Q: What does PBE give for O substituting for N in Hf2N2S (P63/mmc) (1 in 12)?
A: The ΔE$_{sub}$ is -2.03 eV.

Task: estimate the PET-OMAD-S (machine-learned potential) result for delta′-niobium nitride (P6$_3$/mmc).
Answer: volume per atom 10.4 A^3/atom
Experiment gives it a volume of 10.55 Å³/atom (diffraction).

Task: estimate the SevenNet-l3i5 (machine-learned potential) result for Co$_3$Ir$_3$MoTi (No. 6).
Answer: Voigt–Reuss–Hill shear modulus 72.82 GPa and Hill-averaged Young's modulus 199.1 GPa

Q: What does HSE06 give for the monoclinic cadmium tetraphosphide (010) surface (P2$_1$/c) (film 5.1 angstroms in thickness) (remark: doubtful: the cells may differ in a second way, such as a distortion that only some of them made, so their differences needn't come from the stated change)?
A: The ionization potential (IP) is 5.39 eV.

Q: What does PBE give for Ti replacing Mo ($\mathrm{Ti_{Mo}}$) (site 1 of 2) in δ-molybdenum mononitride (P6$_3$mc) (1/16 substitution)?
A: The electronic density of states near the Fermi level (within about 0.4 eV) is 0.421 states/eV per atom.

Task: estimate the rSCAN result for the (010) surface of BiSbSe3 (Cc) (14.9 Å film).
Answer: ionization potential (IP) 5.02 eV

Task: estimate the PBEsol result for the (110) face of tetragonal RuIrZnSn intermetallic (P4mm) (film 8.8 angstroms in thickness).
Answer: surface energy σ 1.55 J m⁻²

Task: estimate the MS2 result for rhombohedral InSbSe$_3$ (R3m) (remark: doubtful: it includes the strain energy of another functional's geometry).
Answer: enthalpy of formation -0.38 eV/atom

Q: What does MACE-MPA-0 (machine-learned potential) give for a neutral P-on-In antisite defect ($\mathrm{P_{In}}$) (site 3 of 4) in trigonal In$_4$Al$_2$PSb$_5$ (P3m1) (36 atoms per supercell, pure elements as reference)?
A: The E$_{form}$ is 1.01 eV.

Task: estimate the PBEsol result for the (100) surface of CsScF4 (I-4m2) (4.1 Å film).
Answer: surface energy σ 0.08 J m⁻²

Task: estimate the PBE result for the tetragonal lanthanum copper oxyselenide (100) surface (P4/nmm) (film 8.1 angstroms in thickness).
Answer: calculated E$_g$^dir 1.399 eV
Experiment gives bulk LaCuOSe (tetragonal, P4/nmm) a band gap of 2.82 eV (direct).

Q: What does PBEsol give for a neutral H interstitial in hexagonal LaCl3 (P63/m) (24-atom cell, La-rich) (remark: doubtful: it includes the strain energy of another functional's geometry)?
A: The E$_{form}$ is 2.90 eV.

Task: estimate the optB88-vdW result for a neutral Au-on-P antisite (next to 1 Au and 3 Tl) in TlAuP2 (R3m) (28-atom cell).
Answer: electronic density of states near the Fermi level (within about 0.4 eV) 0.501 states/eV per atom

Q: What does PBE give for the (100) face of orthorhombic platinum palladium germanide (PtPdGe$_2$) (Pmn2$_1$) (film 7.3 angstroms in thickness) (remark: doubtful: it includes the strain energy of another functional's geometry)?
A: The surface energy σ is 1.12 J m⁻².

Task: estimate the PET-OMat-S+D3(BJ) (machine-learned potential) result for a free-standing 2D crystal of trigonal ordered In$_{0.5}$Ga$_{0.5}$Se (P$\bar{3}$m1) (layer count 3).
Answer: cleaving energy 0.31 J m⁻²

Q: What does PBE+D3(BJ) give for a neutral Ga-site vacancy ($\mathrm{V_{Ga}}$) (site 3 of 3) in triclinic ordered Ga$_{0.5}$Al$_{0.5}$As (P1) (36-atom supercell) (remark: doubtful)?
A: The total spin moment per cell is 0.385 μ_B and the highest spin magnetic moment among all atomic sites is 0.116 μ_B.

Task: estimate the PET-OMat-S+D3(BJ) (machine-learned potential) result for Fe replacing Ga ($\mathrm{Fe_{Ga}}$) in cubic gallium arsenide (1/27 substitution).
Answer: ΔE$_{sub}$ 1.61 eV

Task: estimate the PET-MAD-S 1.6 (machine-learned potential) result for monoclinic cesium palladium platinum sulfide (Cs$_2$PdPt$_2$S$_4$) (C2/m).
Answer: B$_0$ 27 GPa

Q: What does Stillinger-Weber (force field) give for trigonal HgZnTeSe (P3m1)?
A: The B$_0$ is 55 GPa.

Task: estimate the PBEsol result for the (100) face of orthorhombic iridium platinum silicide (IrPtSi$_2$) (Pmn2$_1$) (film 7.1 angstroms in thickness).
Answer: electronic density of states near the Fermi level (within about 0.4 eV) 0.444 states/eV per atom

Q: What does PBEsol give for the rhombohedral ordered AlP$_{0.6}$As$_{0.4}$ (11$\bar{2}$0) surface (R3m) (film 5.9 angstroms in thickness)?
A: The average nearest-neighbor distance is 2.364 Å, the slab thickness between the outermost nuclei is 4.505 Å and the smallest interatomic separation is 2.322 Å.

Task: estimate the LDA result for the (100) surface of beta-Ga2O3 (C2/m) (6.0 Å film).
Answer: ionization potential (IP) 7.33 eV

Q: What does PBE give for a neutral Mo-site vacancy ($\mathrm{V_{Mo}}$) in trigonal tantalum molybdenum nitride (TaMoN$_2$) (P$\bar{3}$m1) (36-atom supercell)?
A: The average outward displacement of the defect's nearest neighbors is 0.051 Å and the maximum atomic displacement in the host lattice is 0.164 Å.

Q: What does HSE06 give for the CaCl2-type calcium bromide (001) surface (film 4.3 angstroms in thickness)?
A: The calculated E$_g$^dir is 6.033 eV.